Compound & Symmetry & Case & Functional & Remark & Result & experiment \\
\hline
cubic Nb6PdRh & Pm-3, no. 200 & - & r2SCAN & - & density 9.280 g/cm³; mean distance to the nearest neighbour 2.643 Å; lattice constant a 5.158 Å; mean distance from Rh to its 12 nearest neighbours 2.880 Å; mean distance from Pd to its 12 nearest neighbours 2.887 Å & - \\
tetragonal Ga6P2As3Sb & P-4m2, no. 115 & +2% biaxial strain in the (001) plane & SevenNet-0 (machine-learned potential) & - & lowest optical phonon at the zone centre (negative if imaginary) 42.39 cm⁻¹ & - \\
AuCuGa2O4 & P-6m2 & - & PBEsol & - & shear modulus (Hill average) 60.49 GPa; Young's modulus (Hill average) 162.4 GPa; elastic constant C11 250.3 GPa; elastic constant C12 95.51 GPa; elastic constant C13 111.3 GPa & - \\
Ti4N5 & I4/m & - & PBEsol & - & calculated band gap 0.00 eV & - \\
trigonal Co2Sn3 & P-3m1, no. 164 & - & HISS & without LO-TO splitting & highest zone-center phonon frequency 245 cm⁻¹ & - \\
RuCoPbO6 & P312 & at 8 GPa & r2SCAN & without LO-TO splitting & highest zone-center phonon frequency 693 cm⁻¹ & - \\
hexagonal LiO & - & - & PBEsol & doubtful & mean lattice thermal conductivity at 300 K 6.048 W/(m K); lattice thermal conductivity along the c axis at 300 K 4.917 W/(m K); mean lattice thermal conductivity at 300 K with a single isotope of each element 6.104 W/(m K) & - \\
rhombohedral CsAcSeTe & R3m, no. 160 & - & PBE0 & - & calculated smallest direct gap 3.735 eV & - \\
anticotunnite Li2O & - & -0.8% uniaxial strain along [100] & r2SCAN & - & volume 7.5 Å³ per atom & unstrained Li2O (Fm-3m): volume = 8.26 Å³/atom (diffraction) \\
trigonal GeBi4Te7 & P-3m1, no. 164 & -3% biaxial strain in the (0001) plane & GFN1-xTB (tight binding) & - & energy relative to the unstrained cell 8.639 meV/atom; mean in-plane stress, positive in tension -1.661 GPa & - \\
trigonal Zn2OCl2 & P-3m1, no. 164 & - & LDA & - & mean electron effective mass 0.29 electron masses & - \\
Mg2BeHgZn2S6 & C2 & - & PBEsol & - & static dielectric constant 9.3 & - \\
NaCdAs & P-6m2 & - & mBEEF & - & density of states within about 0.2 eV of the Fermi level 0.084 states/eV per atom & - \\
orthorhombic Mg2OS & Pmmn, no. 59 & at 2 GPa & PET-OMat-S (machine-learned potential) & - & volume 13.9 Å³ per atom & - \\
tetragonal La2Zn2AsSbO2 & P4mm, no. 99 & - & PET-MAD-S 1.6 (machine-learned potential) & - & bulk modulus 65 GPa & - \\
monoclinic RbTaSBr4 & C2, no. 5 & - & r2SCAN+D3(BJ) & - & formation energy -1.52 eV per atom & - \\